Calculated properties

Bi<sub>3</sub>ScSb<sub>2</sub>Te<sub>9</sub> (space group No. 156), neutral Sb antisite on the Bi site (site 3 of 3), 45 atoms per supercell, pure elements as reference by rVV10 → E<sub>f</sub> 0.24 eV
La3NOS2 (space group C2/m), Se substituting for S (6-fold site), 1 in 8 by r²SCAN → ΔE<sub>sub</sub> 0.24 eV
Cu<sub>2</sub>SiSe<sub>3</sub>(1 0 0) surface (space group No. 36), 11.5-Å-thick slab by vdW-DF3-opt1 → theoretical E<sub>g</sub>^dir 1.008 eV
Mo<sub>2</sub>TaSi<sub>6</sub>(1 1 0) surface (space group No. 12), 8.5-Å-thick slab by HSE → work function 4.66 eV
CuZnBi (space group F-43m), (110) surface, 6.6 Å film by r²SCAN → N(E) within ~0.2 eV of E<sub>F</sub> 0.274 states/eV per atom
NbTi2Si2C5 (space group P3m1), Ge substituting for C (next to 3 Si and 1 Ti), 1 in 15 by r²SCAN → a 3.299 angstrom, c 13.64 angstrom, average distance from the dopant site to its 4 nearest neighbors 2.343 angstrom, relative change in mean atomic volume 5.056 %
Nb<sub>2</sub>ZrTe<sub>6</sub> (space group No. 12), sheet, 1L nanosheet by HSE06+D3(BJ) → work function 4.83 eV
calcium metavanadate (space group No. 12), Cr replacing vanadium, dopant: Cr, 25% by HSE (remark: doubtful) → theoretical largest E<sub>g</sub> near the Fermi energy 3.226 eV
GaInHf<sub>4</sub>N<sub>2</sub>(11-20) surface (space group No. 187), 8.0-Å-thick slab by HSE (remark: doubtful) → N(E) within ~0.2 eV of E<sub>F</sub> 0.374 states/eV per atom
calcium tungstate (space group No. 15), neutral O monovacancy, 24-atom simulation cell by GW (G0W0 from r2SCAN) → theoretical energy separation between the highest filled and lowest empty states 3.485 eV
NiBa<sub>3</sub>Sb<sub>2</sub>O<sub>9</sub> (space group No. 164) by BEEF-vdW → largest on-site spin moment 1.595 μB
Ga4AlN5 (space group Imm2), As substituting for N (next to 4 Ga), 1 in 25 by WC (remark: doubtful: it includes the strain energy of another functional's geometry) → ΔE<sub>sub</sub> 2.77 eV
ScPd4Au5 (space group P-1) by MACE-MPA-0 (machine-learned potential) → formation energy -0.38 eV/atom
Al<sub>3</sub>Sc<sub>5</sub> (space group No. 123), neutral Al monovacancy (site 2 of 2), scandium-rich, 32 atoms/cell by r²SCAN → E<sub>f</sub> 1.41 eV
Ti<sub>3</sub>Hf<sub>2</sub>C<sub>4</sub> (space group No. 12) by r²SCAN → a 10.31 angstrom, lattice parameter b 3.151 angstrom, c 7.702 angstrom
HgCaSrP<sub>2</sub>(1 1 0) surface (space group No. 36), 12.3-Å-thick slab by GGA-PBEsol → E<sub>surf</sub> 1.00 J m-2
dicalcium cuprate (space group No. 71), H replacing O (next to 1 Cu), dopant: H, 16.7% by PBEsol+DMFT → maximum PM-phase persistent d-shell moment 0.006 μB, instantaneous d-shell moment (maximum over sites) 0.259 μB
Ir<sub>2</sub>La<sub>3</sub> (space group No. 148), Sr replacing La (10-fold site), dopant: Sr, 11.1% by r2SCAN+SOC → N(E) within ~0.4 eV of E<sub>F</sub> 0.672 states/eV per atom
ZnBa<sub>2</sub>O<sub>3</sub> (space group No. 15) by r²SCAN (remark: doubtful) → m<sub>h</sub>* (harmonic average over directions) 2.046 m₀
molybdenum mononitride (space group No. 159), Mg replacing Mo (site 1 of 2), 1-in-24 replacement by GGA-PBEsol (remark: doubtful: a reported test of magnetic order or of stability may not show what is said of it) → ΔE<sub>sub</sub> -0.33 eV
Cu<sub>3</sub>Au<sub>2</sub>Pt (space group No. 12), neutral Pt antisite on the Au site (site 2 of 3), 36-atom simulation cell by r²SCAN → N(E) within ~0.4 eV of E<sub>F</sub> 0.296 states/eV per atom
HfLaNO<sub>2</sub> (space group No. 24), neutral N monovacancy, 30-atom simulation cell by HSE (remark: doubtful: the moment doesn't fit the electron count, so bands are partly filled on this k-mesh) → theoretical largest E<sub>g</sub> near the Fermi energy 1.434 eV, theoretical energy separation between the highest filled and lowest empty states 0.000 eV, cell spin magnetic moment 0.503 μB, largest on-site spin moment 0.110 μB [experiment: undoped HfLaNO2 (Pnma): band gap 3.35 eV]
Sr<sub>2</sub>LiSiO<sub>4</sub>F (space group No. 11), Zn replacing Li, 1-in-4 replacement by GGA-PBEsol → ΔE<sub>sub</sub> 4.30 eV
Ti<sub>4</sub>Mg<sub>2</sub>CN(11-20) surface (space group No. 164), 7.6-Å-thick slab by r²SCAN → work function 3.37 eV